Calculated properties

r2SCAN meta-GGA gives LiGdSeS [R3m] a bulk over shear modulus of 1.90, a longitudinal sound speed of 3.88 km/s, a transverse sound speed of 2.16 km/s, a mean sound speed of 2.40 km/s, a Debye temperature of 254 K and a minimum lattice thermal conductivity of 0.58 W/(m K).

r2SCAN meta-GGA predicts that Ga2Zn6Ca [P4/mmm] (remark: metallic, and in good metals electrons carry most of the heat) has a bulk over shear modulus of 2.00, a longitudinal sound speed of 4.41 km/s, a transverse sound speed of 2.42 km/s, a mean sound speed of 2.70 km/s, a Debye temperature of 314 K and a minimum lattice thermal conductivity of 0.79 W/(m K).

r2SCAN+rVV10 predicts that BaSr2S3 [Immm] has a bulk over shear modulus of 1.61, a longitudinal sound speed of 4.91 km/s, a transverse sound speed of 2.86 km/s, a mean sound speed of 3.18 km/s, a Debye temperature of 307 K and a minimum lattice thermal conductivity of 0.63 W/(m K).

r2SCAN meta-GGA gives InZr2Sc3 [Pmc21] (remark: metallic, and in good metals electrons carry most of the heat) a bulk over shear modulus of 1.90, a longitudinal sound speed of 4.98 km/s, a transverse sound speed of 2.77 km/s, a mean sound speed of 3.08 km/s, a Debye temperature of 321 K and a minimum lattice thermal conductivity of 0.71 W/(m K).

r2SCAN meta-GGA predicts that Ba2AlH7 [C2/c] has a bulk over shear modulus of 1.74, a longitudinal sound speed of 4.08 km/s, a transverse sound speed of 2.33 km/s, a mean sound speed of 2.59 km/s, a Debye temperature of 319 K and a minimum lattice thermal conductivity of 0.83 W/(m K).

r2SCAN meta-GGA predicts that BeTl2F4 [Pnma] has a bulk over shear modulus of 3.54, a longitudinal sound speed of 2.51 km/s, a transverse sound speed of 1.14 km/s, a mean sound speed of 1.28 km/s, a Debye temperature of 150 K and a minimum lattice thermal conductivity of 0.41 W/(m K).

r2SCAN meta-GGA predicts that TaBaAsO6 [P312] has a bulk over shear modulus of 2.38, a longitudinal sound speed of 5.20 km/s, a transverse sound speed of 2.70 km/s, a mean sound speed of 3.02 km/s, a Debye temperature of 367 K and a minimum lattice thermal conductivity of 0.98 W/(m K).

r2SCAN meta-GGA gives AuGe12Si16P3 [P1] a bulk over shear modulus of 1.44, a longitudinal sound speed of 6.42 km/s, a transverse sound speed of 3.85 km/s, a mean sound speed of 4.26 km/s, a Debye temperature of 460 K and a minimum lattice thermal conductivity of 1.0 W/(m K).

r2SCAN+rVV10 gives TiSe2 [R-3m] (remark: metallic, and in good metals electrons carry most of the heat) a bulk over shear modulus of 1.99, a longitudinal sound speed of 3.39 km/s, a transverse sound speed of 1.86 km/s, a mean sound speed of 2.07 km/s, a Debye temperature of 218 K and a minimum lattice thermal conductivity of 0.49 W/(m K). As measured, TiSe2 (hexagonal layered, charge density wave state, P-3m1) has a Debye temperature of 220 K (ceramic, calorimetric, low-temperature heat capacity fit).

r2SCAN meta-GGA predicts that IrEuGe2 [Cmcm] (remark: metallic, and in good metals electrons carry most of the heat) has a bulk over shear modulus of 3.20, a longitudinal sound speed of 3.77 km/s, a transverse sound speed of 1.77 km/s, a mean sound speed of 1.99 km/s, a Debye temperature of 217 K and a minimum lattice thermal conductivity of 0.54 W/(m K).

r2SCAN+rVV10 predicts that C30H28N2O14Zn3 [P-1] has a bulk over shear modulus of 2.38, a longitudinal sound speed of 4.50 km/s, a transverse sound speed of 2.34 km/s, a mean sound speed of 2.62 km/s, a Debye temperature of 363 K and a minimum lattice thermal conductivity of 1.1 W/(m K).

r2SCAN+U+rVV10 gives brucite-type NiO2H2 a bulk over shear modulus of 1.57, a longitudinal sound speed of 5.75 km/s, a transverse sound speed of 3.37 km/s, a mean sound speed of 3.74 km/s, a Debye temperature of 567 K and a minimum lattice thermal conductivity of 1.8 W/(m K).

r2SCAN meta-GGA gives PbFCl-type BaHCl a bulk over shear modulus of 1.87, a longitudinal sound speed of 3.86 km/s, a transverse sound speed of 2.16 km/s, a mean sound speed of 2.40 km/s, a Debye temperature of 250 K and a minimum lattice thermal conductivity of 0.56 W/(m K).

r2SCAN meta-GGA gives Rh5CaSb2 [Immm] (remark: metallic, and in good metals electrons carry most of the heat) a bulk over shear modulus of 3.07, a longitudinal sound speed of 4.76 km/s, a transverse sound speed of 2.27 km/s, a mean sound speed of 2.55 km/s, a Debye temperature of 288 K and a minimum lattice thermal conductivity of 0.75 W/(m K).

r2SCAN meta-GGA gives β-TaON [P21/c] a bulk over shear modulus of 2.06, a longitudinal sound speed of 6.63 km/s, a transverse sound speed of 3.60 km/s, a mean sound speed of 4.02 km/s, a Debye temperature of 543 K and a minimum lattice thermal conductivity of 1.6 W/(m K).

r2SCAN meta-GGA gives Au4Ag3Pd2 [C2/m] (remark: metallic, and in good metals electrons carry most of the heat) a bulk over shear modulus of 4.06, a longitudinal sound speed of 3.60 km/s, a transverse sound speed of 1.55 km/s, a mean sound speed of 1.75 km/s, a Debye temperature of 204 K and a minimum lattice thermal conductivity of 0.57 W/(m K).